Calculated properties

Mn2FeCo [R3m] by r²SCAN -> calculated band gap E$_{g}$ 0.00 eV
MgLa$_{2}$P$_{2}$ [P4/mbm, tetragonal], (101) slab, slab thickness = 10.6 Å by HSE06 -> calculated band gap E$_{g}$ 0.15 eV
Ta$_{3}$W$_{4}$Cr [P4/mmm, tetragonal], (110) slab, slab thickness = 11.1 Å by r²SCAN -> calculated band gap E$_{g}$ 0.00 eV
Ag$_{2}$SnTe$_{3}$ [Cmc2$_{1}$, orthorhombic], (100) slab, slab thickness = 6.7 Å by HSE06 -> calculated band gap E$_{g}$ 1.53 eV; vs measured: bulk Ag2SnTe3 (phase not stated): band gap = 0.08 eV (thermal gap, transport)
TiZnGa, (11$\bar{2}$0) slab, ~8 Å thick, outermost Ga replaced by Pb by HSE06 -> calculated band gap E$_{g}$ 0.00 eV
NiC4N2H8O4 [C2/m], sheet, 2 layers by HSE06 -> calculated band gap E$_{g}$ 3.84 eV
KTe [P63/mmc], (11-20) surface, 8.3 Å film by HSE06 -> calculated band gap E$_{g}$ 1.55 eV
La$_{5}$NS$_{4}$ [I4/mmm, tetragonal], (110) slab, slab thickness = 8.6 Å by HISS -> calculated band gap E$_{g}$ 0.00 eV
ZnAl$_{3}$ [P4/mmm, tetragonal] by HSE06 -> calculated band gap E$_{g}$ 0.00 eV
YScIn$_{2}$N$_{4}$ [P4mm, tetragonal], (110) slab, slab thickness = 7.0 Å by HSE12s -> calculated band gap E$_{g}$ 1.60 eV
Cd6Zn4Se2TeS7 [Pm] by HSE06 -> calculated band gap E$_{g}$ 1.16 eV
Sn2CdSeTe2 [C2] by HSE06 -> calculated band gap E$_{g}$ 0.00 eV
MgPt$_{2}$Ga [P6$_{3}$/mmc, hexagonal], (10$\bar{1}$0) slab, slab thickness = 11.0 Å by HISS -> calculated band gap E$_{g}$ 0.00 eV
NdCo2B2 [I4/mmm, tetragonal] by GGA-PBEsol -> calculated band gap E$_{g}$ 0.00 eV
BiO$_{2}$ [C2/c, monoclinic], (001) slab, slab thickness = 6.6 Å by GGA-PBEsol -> calculated band gap E$_{g}$ 0.00 eV; vs measured: bulk BiO2 (C2/c): band gap = 2.0 eV (powder)
BaPdGa, (110) slab, roughly 10 angstroms thick, using the ordered phase's crystallographic axes, outermost barium atoms replaced by calcium by HSE06 -> calculated band gap E$_{g}$ 0.00 eV
BaIn$_{3}$Bi [I4mm, tetragonal], (100) slab, slab thickness = 4.9 Å by LDA -> calculated band gap E$_{g}$ 0.00 eV
Zr$_{2}$Zn$_{2}$GaAl [P$\bar{6}$m2, hexagonal], (11$\bar{2}$0) slab, slab thickness = 4.3 Å by GGA-PBEsol -> calculated band gap E$_{g}$ 0.00 eV
BaCu$_{2}$Al [R$\bar{3}$m, rhombohedral], (10$\bar{1}$0) slab, slab thickness = 12.3 Å by HSE12 -> calculated band gap E$_{g}$ 0.00 eV
ScAl$_{2}$ [P6/mmm, hexagonal], (11$\bar{2}$0) slab, slab thickness = 11.1 Å by HSE06 -> calculated band gap E$_{g}$ 0.00 eV; vs measured: bulk ScAl2 (C15 (Cu2Mg type), Fd-3m): band gap = 0 eV (a metal, no gap)
BaSrMgAs$_{2}$ [Cmc2$_{1}$, orthorhombic] by HSE06 -> calculated band gap E$_{g}$ 1.57 eV
La$_{2}$AgSi, (010) slab, roughly 9 angstroms thick, using the ordered phase's crystallographic axes, outermost silver atoms replaced by lithium by HSE06 -> calculated band gap E$_{g}$ 0.00 eV
Ru$_{3}$Co$_{2}$Ni$_{2}$ [Cm, monoclinic], (010) slab, slab thickness = 3.9 Å by BEEF-vdW -> calculated band gap E$_{g}$ 0.00 eV
CaTiN$_{2}$ [Pmmn, orthorhombic] by r²SCAN -> calculated band gap E$_{g}$ 1.09 eV
CsK2Au2 [Cmc21], (100) surface, 5.1 Å film by HSE06 -> calculated band gap E$_{g}$ 0.00 eV
TiCo2NiSi2 [Pmn21], (100) surface, 7.2 Å film by HISS -> calculated band gap E$_{g}$ 0.00 eV
Hf$_{2}$Co$_{4}$Ga$_{3}$ [C2/m, monoclinic], (110) slab, slab thickness = 11.1 Å by r²SCAN (remark: doubtful) -> calculated band gap E$_{g}$ 0.00 eV
Ru$_{2}$IrO$_{6}$ [P$\bar{3}$m1, trigonal] by HSE06 -> calculated band gap E$_{g}$ 0.00 eV
HfZr2Ti3Sn3 [Amm2] by HSE06 -> calculated band gap E$_{g}$ 0.00 eV
CdMgZn4Te6 [Cm] by HSE06@PBE -> calculated band gap E$_{g}$ 1.89 eV
Sc2LiAgSe4 [Ima2] by HSE06 -> calculated band gap E$_{g}$ 1.54 eV
Ga$_{2}$AlBAs$_{4}$ [Cm, monoclinic], (010) slab, slab thickness = 9.6 Å by HSE06 -> calculated band gap E$_{g}$ 1.21 eV